Benchmark for IrTe2 (Pa-3)

Bulk modulus: calculated: r2SCAN+rVV10 126 GPa; r²SCAN 121 GPa | expt.: 126 GPa (powder)
Lattice constant a: calculated: PBE+D3(BJ) 6.466 Å; r²SCAN 6.506 Å; GGA-PBE 6.541 Å | expt.: 6.432 Å (powder)